[PET-OMAD-S (machine-learned potential)] CsRbZrCl6 (space group F-43m), -1.6% uniaxial strain along [110]: mean atomic volume = 29.6 Å³/atom
[PET-MAD-S 1.6 (machine-learned potential)] InGaO3 (space group R3c), -0.8% biaxial strain in the (0001) plane: wavenumber of the lowest-lying optical phonon at the Brillouin zone centre (negative if imaginary) = 144.5 cm^-1
[HSE06] Ga2InP2Sb (space group I-4m2), cell parameters taken from InGa2As2Sb: theoretical band gap = 0.59 eV
[GFN1-xTB (tight binding)] As3Ga6NP2 (space group P3m1): mean atomic volume = 21.6 Å³/atom
[PBE] AuAgHg6 (space group R-3m): ΔH_f = 0.09 eV atom⁻¹
[r²SCAN+rVV10] tungsten(VI) dichloride dioxide (WO2Cl2) (space group Pmc21), under uniaxial strain of -3% in the [100] direction (remark: doubtful): average electron effective mass = 0.69 m0
[PBE] MgO3Zn2 (space group P63mc): ΔH_f = -1.85 eV atom⁻¹
[PBEsol] Co2Cu2Ni (space group R3m), under biaxial strain of -1.5% in the (0001) plane: length of lattice vector a = 2.432 Å, c = 30.76 Å, crystallographic density D_x = 9.604 g cm⁻³, mean nearest-neighbour distance = 2.419 Å, minimum first-shell coordination distance d_min of Cu = 2.432 Å, d_max from Cu to its first coordination shell = 2.537 Å
[SevenNet-l3i5 (machine-learned potential)] Mo2S8VW (space group Pm) (remark: doubtful: it includes the strain energy of another functional's geometry): ΔH_f = -0.69 eV atom⁻¹
[WC] ordered HgSe0.75Te0.25 (space group P3m1) (remark: doubtful: it includes the strain energy of another functional's geometry): ΔH_f = -0.21 eV atom⁻¹
[PBE] gallium selenide (GaSe), two-dimensional crystal, cell parameters taken from GaTe: IP = 5.69 eV
[PBEsol] AlBN2 (space group P-4m2), under biaxial strain of +1% in the (110) plane (remark: without LO-TO splitting): ω_max(Γ) = 931 cm^-1
[PBE] wurtzite cadmium oxide (remark: doubtful): polycrystalline shear modulus in the Voigt-Reuss-Hill approximation = 17.91 GPa, VRH-averaged elastic modulus E = 50.42 GPa, second-order elastic constant C11 = 121.7 GPa, second-order elastic constant C12 = 86.22 GPa, second-order elastic constant C13 = 76.56 GPa, second-order elastic constant C33 = 103.1 GPa
[PBE] ordered Cd0.5Hg0.5Se (space group P3m1), uniaxially strained by +1.5% along [1-100], zero transverse strain: E(ε) − E(0) = 1.109 meV/atom, axial stress under uniaxial loading (tensile positive) = 0.925 GPa
[r2SCAN] ordered PbS0.5Se0.5 (space group P4/nmm), initialized as orthorhombic Pmn2_1 (remark: doubtful: it includes the strain energy of another functional's geometry): ΔH_f = -0.67 eV atom⁻¹
[r2SCAN] NiAs-type nickel(II) telluride, under biaxial strain of +0.5% in the (0001) plane (remark: without LO-TO splitting): ω_max(Γ) = 196 cm^-1
[PBEsol] alpha-cristobalite germania (remark: doubtful): c = 7.188 Å; vs observed: a = 4.99, c = 7.06 Å (α-cristobalite type)
[non-SCC DFTB (tight binding)] SiO2 (space group P6222), +0.75% biaxial strain in the (10-10) plane: mean atomic volume = 13.1 Å³/atom; vs observed: unstrained SiO2 (P6222): volume = 13.23 Å³/atom (diffraction)
[PBEsol] Pb2ZrTiO6 (space group Pmm2), +1.5% biaxial strain in the (010) plane: d_max from Zr to its first coordination shell = 2.360 Å, lattice strain perpendicular to the (010) planes = -1.014 %
[PBEsol] wurtzite aluminum nitride (space group P63mc), under biaxial strain of -1% in the (0001) plane: theoretical band gap = 4.32 eV; vs observed: unstrained AlN (adamantine, P63mc): band gap = 6.2 eV (300 K)
[PBE] GeO6Ti2 (space group C2): wavenumber of the lowest-lying optical phonon at the Brillouin zone centre (negative if imaginary) = 75.43 cm^-1
[LDA] WTe2 (space group R3m): theoretical minimum direct band gap = 1.107 eV
[PBE] SeTeTi, two-dimensional crystal, cell parameters taken from MoSeTe (remark: doubtful): workfunction = 5.12 eV
[PBE] HfZr4N5 (space group R-3m), +3% uniaxial strain along [0001], other dimensions held: mean nearest-neighbour distance = 2.303 Å, minimum first-shell coordination distance d_min of Hf = 2.275 Å, d_max from Hf to its first coordination shell = 2.275 Å